DFT results

GeSb2SeTe3, 2D slab, +3.6% in-plane uniaxial strain perpendicular to the shortest lattice vector, other dimensions fixed | GGA-PBEsol (remark: doubtful) | ionization energy: 5.75 eV
MgO (space group Fm-3m) | LDA (VWN) | calculated VBM–CBM gap: 4.42 eV; vs experiment: band gap 7.6 eV
tetragonal TiPbO3 (space group P4mm) | r²SCAN | static dielectric constant ε0: 40.0; vs experiment: static permittivity 200 (tetragonal perovskite, 298 K)
Ti3C2 (space group P63/mmc), P = 8 GPa | SevenNet-0 (machine-learned potential) | V/N: 11.9 Å3/atom
C15 ZrV2 (space group Fd-3m) | RPBE | V/N: 17.0 Å3/atom; vs experiment: volume 17.09 Å³/atom (diffraction)
VTiO4 (space group P-421m), uniaxial strain ∥ [110]: +1.5% | GGA-PBEsol | V/N: 10.1 Å3/atom
CdNiSb3 (space group I4mm) | rVV10 | V/N: 25.6 Å3/atom
hexagonal NiSe (space group P63/mmc) | r²SCAN | a: 3.653 Å | unit-cell edge length c: 5.257 Å | calculated density: 7.525 g cm⁻³ | ⟨dNN⟩: 2.485 Å; vs experiment: a = 3.661, c = 5.356 Å (NiAs type, 293 K, X-ray powder diffraction), density 7.2 g/cm³ (hexagonal, 298 K)
HfCo2 (space group Fd-3m) | GGA-PBEsol | a: 6.788 Å | calculated density: 12.59 g cm⁻³ | ⟨dNN⟩: 2.538 Å | shortest Co–neighbor distance in the first coordination shell: 2.400 Å | d_max from Co to its first coordination shell: 2.400 Å; vs experiment: a = 6.908 Å (MgCu2 type)
rutile TiO2, (100) biaxial strain, ε = -1.5% | PET-MAD-S 1.6 (machine-learned potential) | V/N: 10.3 Å3/atom; vs experiment: unstrained TiO2 (P42/mnm): volume 10.41 Å³/atom (diffraction)
CdZnS2 (space group P-4m2) | GGA-PBEsol | structural energy difference relative to the R3m form: -16.31 meV atom⁻¹
Bi3Lu4P (space group Pm-3m) | GGA-PBEsol | V/N: 26.7 Å3/atom
VHfN2 (space group P-6m2), (0001) biaxial strain, ε∥ = +2.4%, ε⊥ = 0 | GGA-PBEsol | ⟨dNN⟩: 2.157 Å | shortest Hf–neighbor distance in the first coordination shell: 2.234 Å | d_max from Hf to its first coordination shell: 2.234 Å
ordered Ga0.5Al0.5Bi (space group P3m1), (0001) biaxial strain, ε = +1% | GGA-PBEsol | a: 4.515 Å | unit-cell edge length c: 7.320 Å | calculated density: 6.613 g cm⁻³ | ⟨dNN⟩: 2.754 Å | shortest Bi–neighbor distance in the first coordination shell: 2.750 Å | d_max from Bi to its first coordination shell: 2.768 Å
YCu (space group Pm-3m), at 1 GPa | GGA-PBEsol | a: 3.411 Å | calculated density: 6.381 g cm⁻³ | ⟨dNN⟩: 2.954 Å | shortest Cu–neighbor distance in the first coordination shell: 2.954 Å | d_max from Cu to its first coordination shell: 2.954 Å | (V − V0)/V0: -1.235 %; vs experiment: YCu (CsCl type, Pm-3m) at ambient pressure: a = 3.477 Å
NbW7 (space group Cmmm) | GFN1-xTB (tight binding) | V/N: 16.9 Å3/atom
cubic perovskite MgRbF3 | GGA-PBEsol | minimum optical phonon frequency ω_min at the Γ point (imaginary modes negative): 143.2 1/cm | ε∞ (isotropic average): 2.254 | directionally averaged long-wavelength refractive index: 1.501 | birefringence (ne − no): 0.000
BiCuC2O6 (space group R-3) | SevenNet-0 (machine-learned potential) | elastic tensor component C11: 95.31 GPa | elastic tensor component C12: 107.3 GPa | elastic tensor component C13: 53.74 GPa | elastic tensor component C33: 80.75 GPa | elastic tensor component C44: -7.31 GPa
GeO2 (space group C2/m), constrained to the TiO2 lattice | GGA-PBE | ⟨dNN⟩: 1.861 Å | average distance from the Ge site to its first coordination shell: 1.939 Å
GeF2 (space group P212121), -3% biaxial strain in the (100) plane | rev-vdW-DF2 | directional harmonic mean hole mass ⟨1/mh*⟩⁻¹: 2.211 m_e | elastic strain energy: 2.404 meV atom⁻¹ | average in-plane normal stress (+ tensile, − compressive): -0.710 GPa
PdP2 (space group C2/c) | PBE0 | calculated VBM–CBM gap: 1.53 eV; vs experiment: band gap 0.65 eV
NbAlPb2O6 (space group Pmm2), (001) biaxial strain, ε = -0.75% | DFT-LDA | calculated VBM–CBM gap: 1.42 eV
ordered Sn0.625Si0.375 (space group P-43m), constrained to the Sn5Ge3 lattice | GGA-PBEsol | bulk modulus K: 44 GPa
Fe3Co2Cu7 (space group P-4m2), at 16 GPa | RPBE | N(E) within ~0.4 eV of EF: 0.850 states/eV per atom | spin polarisation near the Fermi level: -61.46 % | highest spin moment of any atom: 2.551 Bohr magnetons
HgPbSeTe (space group P63mc), (0001) biaxial strain, ε = +1.6% | PBE+D3(BJ) (remark: without LO-TO splitting) | highest phonon wavenumber at q = 0 (without LO–TO splitting): 154 1/cm
BC2As (space group Pmm2) | GGA-PBE | N(E) within ~0.2 eV of EF: 0.014 states/eV per atom
Nb2Fe2Cu2O9 (space group P-3c1) | PBE+U | V/N: 11.4 Å3/atom
NbSi3C2Ge2 (space group P3m1) | DFT-LDA | V/N: 14.5 Å3/atom
BiKO3 (space group Pm-3m), constrained to the KNbO3 lattice | rSCAN (remark: doubtful) | N(E) within ~0.2 eV of EF: 0.150 states/eV per atom
ordered NiSe0.5S0.5 (space group P-6m2), shear strain of +3.6% between the [1-100] and [0001] directions | DFT-LDA (remark: doubtful: the average over energy may be far from the value at the Fermi level itself, and can even change the other way) | N(E) within ~0.2 eV of EF: 0.599 states/eV per atom
AlGaO3 (space group Cm), (100) biaxial strain, ε = -2.4% | GGA-PBEsol | elastic strain energy: 10.47 meV atom⁻¹ | average in-plane normal stress (+ tensile, − compressive): -6.944 GPa
TiZr2S3Se3 (space group P3m1) | MACE-MPA-0+D3(BJ) (machine-learned potential) | Voigt–Reuss–Hill shear modulus: 23.13 GPa | aggregate Young's modulus Y (VRH): 58.50 GPa | elastic tensor component C11: 130.2 GPa | elastic tensor component C12: 27.69 GPa | elastic tensor component C13: 12.42 GPa | elastic tensor component C33: 50.29 GPa